Calculated properties

Formula, Space group, System, Functional, Remark, Result, measured
cubic GaRhVTi(110) slab, F-43m, 4.3 Å film, PBEsol, -, magnetic moment 0.73 Bohr magnetons per atom, -
orthorhombic Hf2N2Se, Immm, -, HSE06, -, calculated direct band gap 2.940 eV, -
In, P63/m, "(10-11) surface, 8.2 Å film", HSE06, -, WF 3.98 eV, In (phase not stated): work function 4.12 eV (polycrystal or average over low-index faces)
monoclinic Cr2FeTe4, C2/m, -, mBEEF, -, DOS within ~0.4 eV of EF 0.346 states/eV per atom; spin polarization around the Fermi energy 16.54 %; largest local spin magnetic moment μ_spin 3.295 μ_B, -
cubic CuAgYCa, F-43m, "Zn-on-Ag substitution (Zn_{Ag}), 1 in 8", r²SCAN, -, substitutional energy -0.05 eV, -
trigonal Y3SeS2, P-3m1, "Sc-on-Y substitution (Sc_{Y}) (next to 6 S), 1 in 12", r²SCAN, -, DOS within ~0.4 eV of EF 0.477 states/eV per atom, -
rhombohedral In8AuPd6, R-3, -, PBEsol, -, C33 204.1 GPa; C44 34.43 GPa; ν_VRH 0.355; longitudinal wave speed cL in a polycrystal 4.000 km s⁻¹; polycrystalline transverse sound velocity 1.897 km s⁻¹; Debye temperature ΘD from the average sound velocity 236.4 K, -
trigonal Al3InB2P6, P3m1, "neutral P-site vacancy (V_{P}) (site 6 of 6), 36-atom cell", mBEEF, -, total spin moment per cell 1 μ_B; largest local spin magnetic moment μ_spin 0.135 μ_B, -
tetragonal ordered In0.8Al0.2As, I-4, -, r²SCAN, -, cell volume per atom 27.2 Å3/atom, -
rhombohedral Zn2Cd5S6Se, R3m, "neutral Zn-site vacancy (V_{Zn}) (next to 1 S and 3 Se), 42-atom cell", r²SCAN, "doubtful: the moment doesn't fit the electron count, so bands are partly filled on this k-mesh", total spin moment per cell 1.75 μ_B; largest local spin magnetic moment μ_spin 0.279 μ_B, -
tetragonal GaIn6YN8, P-42m, "Pb-on-In substitution (Pb_{In}) (site 3 of 3), 1 in 12", mBEEF, doubtful: it includes the strain energy of another functional's geometry, substitutional energy 1.77 eV, -
orthorhombic W3V5, Cmmm, -, HISS, -, Debye temperature ΘD from the average sound velocity 343.2 K, -
tetragonal AgPdSr2(110) slab, P4/mmm, 7.9 Å film, MVS, -, WF 2.65 eV, -
rhombohedral LaNa3Cl6(11-20) slab, R-3, 10.5 Å film, r²SCAN, -, ionization potential 7.14 eV, -
tetragonal TaTi5Sb2, P-4m2, "neutral Ti-on-Sb antisite (Ti_{Sb}), 32-atom cell", HSE06, -, DOS within ~0.4 eV of EF 0.985 states/eV per atom, -
Ga4P2AsSb, Pm, -, BEEF-vdW, "doubtful: the k-points may have missed a band edge, or a crossing of bands", calculated occupied-unoccupied gap 0.189 eV, -
hexagonal AlBaBO3F2, P63/m, "neutral O-site vacancy (V_{O}), 48-atom cell", r²SCAN, -, mean radial shift ⟨Δr⟩ of the defect's first neighbours (negative if inward) -0.243 angstrom; largest host-atom relaxation distance 0.399 angstrom, -
orthorhombic In2Te(100) slab, Cmcm, 8.7 Å film, r²SCAN+SOC, doubtful: it includes the strain energy of another functional's geometry, γ_surf 0.31 J m⁻², -
monoclinic TaHf2TiSe8, C2/m, -, r²SCAN+D3(BJ)+SOC, -, DOS within ~0.4 eV of EF 0.351 states/eV per atom, -
monoclinic SnTe5(100) slab, P2/m, 11.0 Å film, LDA, -, DOS within ~0.2 eV of EF 0.701 states/eV per atom, -
orthorhombic InZn2Mg5, Fmmm, -, r²SCAN, -, DOS within ~0.4 eV of EF 0.351 states/eV per atom, -
WAl, -, "(001) film, about 12 Å thick ({100} on the underlying cubic axes), with Cu for the outermost Al", HSE06, -, WF 4.74 eV, -
monoclinic Pb7S3Se3Te, Cm, "Sn-on-Pb substitution (Sn_{Pb}) (site 2 of 7), 1 in 21", HSE06, -, calculated largest energy gap near the Fermi level 0.747 eV; calculated occupied-unoccupied gap 0.747 eV, -
hexagonal AlNbTi(11-20) slab, P63/mmc, 9.2 Å film, r²SCAN, -, average distance from each atom to its closest neighbor 2.673 angstrom; film thickness t from the outermost nuclear positions 7.176 angstrom; smallest interatomic separation 2.626 angstrom, -
orthorhombic In2Sc3LuF14, Imm2, -, r²SCAN, -, density 4.494 g/cc; average distance from each atom to its closest neighbor 2.155 angstrom; cell length a 6.649 angstrom; cell length b 8.251 angstrom; lattice parameter c 10.85 angstrom; mean interatomic distance between scandium and its 7 nearest neighbouring atoms 2.092 angstrom, -
orthorhombic Zn3Ir2Ca3(001) slab, Cmcm, 22.2 Å film, r²SCAN+SOC, doubtful: it includes the strain energy of another functional's geometry, γ_surf 0.89 J m⁻², -
argutite (GeO2), -, "Ir-on-Ge substitution (Ir_{Ge}), 1 in 8", mBEEF, -, calculated largest energy gap near the Fermi level 0.583 eV; calculated occupied-unoccupied gap 0.387 eV, "undoped GeO2 (rutile, P42/mnm): band gap 4.68 eV (10 K, optical absorption)"
tetragonal Au4Ti(100) slab, I4/m, 6.5 Å film, MS-B86bl, -, calculated energy gap 0.00 eV, -
monoclinic GaAlInP3, Cm, -, PET-OMAD-S (machine-learned potential), -, E_form -0.23 eV/atom, -
tetragonal SnHfO4, I41/amd, -, MACE-MPA-0+D3(BJ) (machine-learned potential), -, E_form -2.57 eV/atom, -
ZrSe3, P21/m, "Zn substituting for Se (site 2 of 3), 1 in 24", LDA, doubtful: it includes the strain energy of another functional's geometry, substitutional energy -0.19 eV, -
rhombohedral In4La2CaSr, R-3m, "Ag-on-In substitution (Ag_{In}) (14-fold site), 1 in 16", PBEsol, -, DOS within ~0.4 eV of EF 0.702 states/eV per atom, -